According to r2SCAN, a helium interstitial in Ti2GeSi3 [Pmmn] has a binding energy for single-He insertion of -3.84 eV, a ΔV on adding one He atom of 14.6 Å³ and a change in the cell's net magnetic moment due to a single helium interstitial of 0.00 μB.

According to r2SCAN+DMFT at 600 K, cubic SrVO3 [Pm-3m] (double counting: following, kelvin: 600) has a spectral weight on magnetic ions normalised to the total at the poorer edge of the DMFT energy gap, assigned 0 if there is no gap or a broad band sets it of 0.00 %.

According to HSE06, Sc2Ti3O9 [C2/m] has a calculated band gap of 3.00 eV.

According to HSE06, Ca5Ga2As6 [Pbam] has a calculated band gap of 0.70 eV.

According to r2SCAN+rVV10, Sr5Ta4O15 [P-3m1] has a K0 of 141 GPa.

At the r2SCAN level, the neutral sulfur vacancy in LaPd3S4 [Pm-3n] shows a total magnetic moment difference (cell with one vacancy minus perfect cell) of 0.00 μB.

According to PBEsol, La6As5Se [C2/m] has a rigidity modulus of 43 GPa and a Young's modulus E of 107 GPa.

According to G₀W₀@r2SCAN (with r2SCAN's spin-orbit coupling added), Mg3ZnSe4 [P-43m] has a calculated G0W0+SOC direct band gap of 3.93 eV and a calculated direct QP gap minus fundamental QP gap (G_0W_0, SOC included) of 0.00 eV.

According to an estimate of Ce³⁺'s light (PBEsol ΔSCF and a learned potential's force constants), Gd(SeO3)Cl [Pnma] has an estimated Ce³⁺ Stokes shift of 0.19 eV and a predicted full width at half maximum of each of the two Ce³⁺ emission sub-bands at room temperature of 189 meV.

According to r2SCAN+rVV10, rutile magnesium fluoride [P42/mnm] has an atomic volume of 10.7 Å³ per atom. In the lab, it shows a volume of 10.88 Å³/atom (diffraction).

At the r2SCAN level, Os5ZnSi4 [P4/mmm] shows a magnetic moment per atom of 0.00 Bohr magnetons per atom.

At the r2SCANh level, Y8ZrTi3Sn4O28 [P2/m] shows a formation energy per atom of -3.28 eV/atom.